BaLa₄Si₃O₁₃ in P6₃ was studied in r2SCAN, where its elastic constant (C11) equals 193 GPa, its elastic constant (C12) equals 85.7 GPa, its elastic constant (C13) equals 82.1 GPa, its elastic constant (C33) equals 206 GPa and its elastic constant (C44) equals 50.6 GPa.
ordered Mg₀.₅Hg₀.₅S in I-42d was studied in r2SCAN, where its elastic constant (C11) equals 71.2 GPa, its elastic constant (C12) equals 52.3 GPa, its elastic constant (C13) equals 52.8 GPa, its elastic constant (C33) equals 73.9 GPa, its elastic constant (C44) equals 26.3 GPa and its elastic constant (C66) equals 26.1 GPa.
CaMgP₂Se₆ in R3 was studied in r²SCAN+rVV10 and r²SCAN, where its elastic constant (C11) equals 79.4 GPa, its elastic constant (C12) equals 24.3 GPa, its elastic constant (C13) equals 7.4 GPa, its elastic constant (C33) equals 26.4 GPa, its elastic constant (C44) equals 8.4 GPa and its elastic constant (C14) equals -0.6 GPa.
GeV₃O₉ in Cc was studied in r²SCAN+U and HSE06, where its elastic constant (C11) equals 86.6 GPa, its elastic constant (C12) equals 42.4 GPa, its elastic constant (C13) equals 15.6 GPa, its elastic constant (C22) equals 113 GPa, its elastic constant (C23) equals 39.3 GPa and its elastic constant (C33) equals 82.0 GPa.
Within r²SCAN+rVV10 and r²SCAN, Ba₂YInTe₅ in Cmc2₁ is found to have an elastic constant (C11) of 70.0 GPa, an elastic constant (C12) of 18.3 GPa, an elastic constant (C13) of 27.0 GPa, an elastic constant (C22) of 46.2 GPa, an elastic constant (C23) of 22.5 GPa and an elastic constant (C33) of 48.3 GPa.
Within r²SCAN+rVV10 and r²SCAN, BaLa2Ge2S8 in Cc is found to have an elastic constant (C11) of 55.7 GPa, an elastic constant (C12) of 30.1 GPa, an elastic constant (C13) of 28.0 GPa, an elastic constant (C22) of 63.6 GPa, an elastic constant (C23) of 33.2 GPa and an elastic constant (C33) of 83.8 GPa.
RuOF₃ in P2₁2₁2₁ was studied in r²SCAN and HSE06, where its elastic constant (C44) equals 44.5 GPa, its elastic constant (C55) equals 54.6 GPa and its elastic constant (C66) equals 35.2 GPa.
benitoite-type BaSi₄O₉ was studied in r2SCAN, where its elastic constant (C11) equals 247 GPa, its elastic constant (C12) equals 77.7 GPa, its elastic constant (C13) equals 95.2 GPa, its elastic constant (C33) equals 308 GPa and its elastic constant (C44) equals 73.9 GPa.
BaCoO₂ in P3₁21 was studied in r²SCAN+U and HSE06, where its elastic constant (C11) equals 132 GPa, its elastic constant (C12) equals 75.5 GPa, its elastic constant (C13) equals 69.9 GPa, its elastic constant (C33) equals 125 GPa, its elastic constant (C44) equals 36.6 GPa and its elastic constant (C14) equals -1.2 GPa.
Cu₂BeSnSe₄ in I-4 was studied in r2SCAN, where its elastic constant (C11) equals 95.1 GPa, its elastic constant (C12) equals 54.5 GPa, its elastic constant (C13) equals 54.8 GPa, its elastic constant (C33) equals 94.6 GPa, its elastic constant (C44) equals 41.7 GPa and its elastic constant (C66) equals 42.3 GPa.
Experiment gives Ca2MgSi2O7 (P-421m) a C11 of 175 GPa (295 K, piezoelectric resonance), a C13 of 66 GPa (295 K, piezoelectric resonance), a C33 of 151 GPa (295 K, piezoelectric resonance), a C44 of 30 GPa (295 K, piezoelectric resonance) and a C66 of 54 GPa (295 K, piezoelectric resonance). Within r2SCAN, Ca2MgSi2O7 in P-421m is found to have an elastic constant (C11) of 158 GPa, an elastic constant (C12) of 89.2 GPa, an elastic constant (C13) of 54.5 GPa, an elastic constant (C33) of 164 GPa, an elastic constant (C44) of 28.5 GPa and an elastic constant (C66) of 63.5 GPa.
Within r2SCAN, TlBSe3 in Cc is found to have an elastic constant (C44) of 5.3 GPa, an elastic constant (C55) of 13.7 GPa, an elastic constant (C66) of 9.4 GPa, an elastic constant (C15) of -5.8 GPa, an elastic constant (C25) of 0.6 GPa and an elastic constant (C35) of -16.5 GPa.
Ag₂ScAlTe₄ in I-4 was studied in r²SCAN+rVV10 and r²SCAN, where its elastic constant (C16) equals -0.1 GPa.
Within r2SCAN, Cu₂ZnSiSe₂S₂ in Fmm2 is found to have an elastic constant (C44) of 44.3 GPa, an elastic constant (C55) of 48.1 GPa and an elastic constant (C66) of 21.5 GPa.
Within r²SCAN and HSE06, CaBi₂RuO₆ in C2 is found to have an elastic constant (C11) of 181 GPa, an elastic constant (C12) of 28.2 GPa, an elastic constant (C13) of 36.2 GPa, an elastic constant (C22) of 78.5 GPa, an elastic constant (C23) of 33.8 GPa and an elastic constant (C33) of 110 GPa.
CuGa₄AlTe₈ in P-42m was studied in r²SCAN+rVV10 and r²SCAN, where its elastic constant (C11) equals 59.0 GPa, its elastic constant (C12) equals 32.8 GPa, its elastic constant (C13) equals 27.6 GPa, its elastic constant (C33) equals 57.9 GPa, its elastic constant (C44) equals 29.2 GPa and its elastic constant (C66) equals 34.8 GPa.